With WC, we obtain for rhombohedral lanthanum ferrite (R-3c) (antiferromagnetic order between adjacent (0001) planes) a calculated minimum direct band gap of 0.631 eV.
Calculations on H2NiO2 (P-3m1) with r²SCAN+rVV10 yield an elastic constant C<sub>44</sub> of 39.40 GPa, a largest single-site spin moment (m<sub>max</sub>) of 1.677 μB and a Poisson's ratio (Voigt–Reuss–Hill average) of 0.244. In experiments on H2NiO2 (P-3m1), the ordered moment is 2 μB (beta, brucite type, powder, for Ni, neutron diffraction).
Calculations on HgIn2Te4 (Aem2) with PET-OMat-S (machine-learned potential) yield a cell volume per atom of 38 Å³/atom. Experimentally, HgIn2Te4 (I-4) has a volume of 33.81 Å³/atom (diffraction).
With PBEsol0, we obtain for rutile zinc fluoride (P4<sub>2</sub>/mnm) (under +1.5% shear between [001] and [100]) a calculated minimum direct band gap of 6.697 eV. As measured, unstrained ZnF2 (P42/mnm) has a band gap of 7.0 eV.
Calculations on tetragonal KLaTi<sub>2</sub>O<sub>6</sub> (P4/mmm) (P4/mmm configuration, 33% heteroatomic pairs) with DFT-LDA yield a calculated bandgap energy of 1.9 eV.
With PET-MAD-S 1.6 (machine-learned potential), we obtain for monoclinic Mg<sub>3</sub>Al<sub>2</sub>N<sub>4</sub> (C2/c) (ε_[001] = +3%, uniaxial) an E(ε) − E(0) of 4.381 meV per atom and a longitudinal stress in uniaxial tension (+) or compression (−) of 4.485 GPa.
Calculations on ScCuZn (Cmcm) with PET-OMat-S (machine-learned potential) yield a G<sub>H</sub> of 37.70 GPa, a polycrystalline Young's modulus (Hill) of 99.11 GPa, a Poisson's ratio (Voigt–Reuss–Hill average) of 0.315, a longitudinal acoustic velocity (polycrystalline average) of 4.871 km s⁻¹, a polycrystalline transverse sound velocity of 2.534 km s⁻¹ and a Debye temperature from elastic wave velocities of 332.3 K.
Calculations on tetragonal RuNiAl<sub>2</sub> (P4/mmm) (under +1.5% shear between [100] and [001]) with DFT (PBEsol) yield an average nearest-neighbour interatomic distance of 2.520 Å, a d<sub>min</sub>(Ru–first shell) of 2.529 Å and a distance from ruthenium to the furthest atom in its first coordination sphere of 2.971 Å.